[ωB97X] CsC₂N₅ [C2/c], germanium-on-carbon substitution (GeC) (3-fold site), 25% Ge-doped: calculated width of the largest electronic gap close to EF = 8.040 eV, calculated HOMO-LUMO energy gap ΔEHL = 8.040 eV
[DFT (PBEsol)] scandium fluoride ScF₃ [Pm3̄m], hydrogen-on-fluorine substitution (HF), substituted fraction x = 1/24: calculated width of the largest electronic gap close to EF = 4.003 eV, calculated HOMO-LUMO energy gap ΔEHL = 4.003 eV
[hybrid DFT (HSE06)] manganese sulfide MnS₂, two-dimensional structure: calculated width of the largest electronic gap close to EF = 0.749 eV, calculated HOMO-LUMO energy gap ΔEHL = 0.749 eV, largest on-site spin moment = 3.401 μ_B
[DFT (r2SCAN)] wolframite-type MoMgO₄, gold-on-magnesium substitution (AuMg), substituted fraction x = 1/4: calculated width of the largest electronic gap close to EF = 0.973 eV, calculated HOMO-LUMO energy gap ΔEHL = 0.000 eV [expt.: undoped MoMgO4 (C2/m): band gap 4.97 eV (single crystal, optical absorption edge)]
[GAM] HPbSeBr [C2/m], iodine-on-bromine substitution (IBr), substituted fraction x = 1/6: calculated width of the largest electronic gap close to EF = 1.722 eV, calculated HOMO-LUMO energy gap ΔEHL = 1.722 eV
[DD-RSH-CAM] calcium vanadium oxide CaV₂O₅ [P2₁/m]: calculated width of the largest electronic gap close to EF = 5.332 eV, calculated HOMO-LUMO energy gap ΔEHL = 5.332 eV, largest on-site spin moment = 0.815 μ_B
[hybrid DFT (HSE06)] AgZnInSe3 [Cm], Ga substituting for In, 1 in 6: calculated width of the largest electronic gap close to EF = 0.966 eV, calculated HOMO-LUMO energy gap ΔEHL = 0.966 eV
[hybrid DFT (HSE06)] NaAgF2 [P63/mmc]: calculated width of the largest electronic gap close to EF = 3.462 eV, calculated HOMO-LUMO energy gap ΔEHL = 3.462 eV
[r²SCAN+D3(BJ)] MoWS₃Se [Imm2], bismuth-on-molybdenum substitution (BiMo) (site 1 of 2), substituted fraction x = 1/4: calculated width of the largest electronic gap close to EF = 0.340 eV, calculated HOMO-LUMO energy gap ΔEHL = 0.000 eV
[rSCAN] Hf₉SeS₁₇ [R3m]: calculated width of the largest electronic gap close to EF = 1.434 eV, calculated HOMO-LUMO energy gap ΔEHL = 1.434 eV
[hybrid DFT (HSE06)] rhombohedral double perovskite TaBiBa₂O₆: calculated width of the largest electronic gap close to EF = 3.607 eV, calculated HOMO-LUMO energy gap ΔEHL = 3.607 eV [expt.: TaBiBa2O6 (R-3): band gap 3.2 eV (film, 40 nm, optical absorption)]
[DFT (PBEsol)] SiO₂ [Ibam], hydrogen-on-oxygen substitution (HO) (site 1 of 2), substituted fraction x = 1/36: calculated width of the largest electronic gap close to EF = 3.290 eV, calculated HOMO-LUMO energy gap ΔEHL = 1.182 eV [expt.: undoped SiO2 (quartz, P3121): band gap 9.0 eV (approximate)]
[hybrid DFT (HSE06)] InBi₂Se₄I [C2/m], neutral interstitial krypton (Krᵢ), 24 atoms per supercell: calculated width of the largest electronic gap close to EF = 1.451 eV, calculated HOMO-LUMO energy gap ΔEHL = 1.451 eV
[r²SCAN+rVV10] CoCa₂TeO₆ [P2₁/c], neutral calcium on the cobalt site (CaCo), 40 atoms per supercell: calculated width of the largest electronic gap close to EF = 1.359 eV, calculated HOMO-LUMO energy gap ΔEHL = 1.359 eV
[DD-r²SCANH] YNaP₂S₆ [P1̄], neutral phosphorus on the sulfur site (PS) (site 5 of 6), 40 atoms per supercell (remark: doubtful): calculated width of the largest electronic gap close to EF = 2.553 eV
[hybrid DFT (HSE06)] Zn₆Cd₂S₅Se₃ [P3m1]: calculated width of the largest electronic gap close to EF = 1.841 eV, calculated HOMO-LUMO energy gap ΔEHL = 1.841 eV
[DFT (PBEsol)] Rb2GeCl4Br2 [I4/mmm], neutral Cl vacancy, 36-atom cell (remark: doubtful: the moment doesn't fit the electron count, so bands are partly filled on this k-mesh): calculated width of the largest electronic gap close to EF = 1.892 eV, calculated HOMO-LUMO energy gap ΔEHL = 0.000 eV
[r²SCAN+rVV10] Zn₅Hg₃S₃Se₅ [P3m1], gallium-on-mercury substitution (GaHg) (next to 4 S), substituted fraction x = 1/9: calculated width of the largest electronic gap close to EF = 0.211 eV, calculated HOMO-LUMO energy gap ΔEHL = 0.000 eV
[DFT (PBEsol)] TlGeSbBr6 [P312]: calculated width of the largest electronic gap close to EF = 1.789 eV, calculated HOMO-LUMO energy gap ΔEHL = 1.789 eV
[hybrid DFT (HSE06)] Sb₂Se₂Te [R3m], tantalum-on-antimony substitution (TaSb) (next to 6 Se), substituted fraction x = 1/14: calculated width of the largest electronic gap close to EF = 0.664 eV, calculated HOMO-LUMO energy gap ΔEHL = 0.000 eV
[DD-PBE0] FrVN2 [Fd-3m], Ta substituting for V, 1 in 8: calculated width of the largest electronic gap close to EF = 1.050 eV, calculated HOMO-LUMO energy gap ΔEHL = 1.050 eV
[revTPSS] ilmenite SnCdO₃, gold-on-tin substitution (AuSn), substituted fraction x = 1/8: calculated width of the largest electronic gap close to EF = 0.966 eV, calculated HOMO-LUMO energy gap ΔEHL = 0.089 eV [expt.: undoped SnCdO3 (ilmenite, R-3): band gap 3.07 eV]
[CAM-B3LYP] Ca6ZrSe8 [Fm-3m], neutral Ca interstitial, 30-atom cell (remark: doubtful: the moment doesn't fit the electron count, so bands are partly filled on this k-mesh): calculated width of the largest electronic gap close to EF = 2.952 eV, calculated HOMO-LUMO energy gap ΔEHL = 0.000 eV, net spin magnetization integrated over the cell = 1.5 μ_B, largest on-site spin moment = 0.878 μ_B
[DD-PBE0] Br2CaClK [Cmcm, no. 63], Rb substituting for K, 1-in-6 replacement: calculated width of the largest electronic gap close to EF = 7.487 eV, calculated HOMO-LUMO energy gap ΔEHL = 7.487 eV